According to MACE-MPA-0+D3(BJ) (machine-learned potential), wurtzite InSb has a VRH shear modulus G of 17.65 GPa, a modulus of elasticity (Hill average) of 46.73 GPa, a C11 of 68.61 GPa, a C12 of 38.84 GPa, a C13 of 25.10 GPa and a C33 of 81.77 GPa. As measured, InSb (F-43m) has a shear modulus of 22.1 GPa (isotropic average of measured elastic constants). As measured, InSb (zincblende, F-43m) has a Young's modulus of 61.9 GPa (isotropic polycrystal average). According to MACE-MPA-0 (machine-learned potential), ordered Ge₀.₅Sn₀.₅O₂ (No. 65) has a VRH shear modulus G of 103.2 GPa, a modulus of elasticity (Hill average) of 262.2 GPa, a VRH Poisson's ratio of 0.270, a speed of sound (longitudinal, polycrystalline) of 7.182 km/s, a speed of sound (shear waves, polycrystal) of 4.032 km/s and a Debye temperature from elastic wave velocities of 598.3 K. According to SevenNet-l3i5 (machine-learned potential), AgCuSn₂ (No. 51) has a VRH shear modulus G of 10.95 GPa and a modulus of elasticity (Hill average) of 31.05 GPa. According to SevenNet-0 (machine-learned potential), SrAgSH (P4/nmm) (remark: doubtful: it relaxed to a cell whose proportions differ from the given one's by over 8%) has a VRH shear modulus G of 19.92 GPa, a modulus of elasticity (Hill average) of 52.91 GPa, a C11 of 93.47 GPa, a C12 of 44.51 GPa, a C13 of 41.84 GPa and a C33 of 49.41 GPa.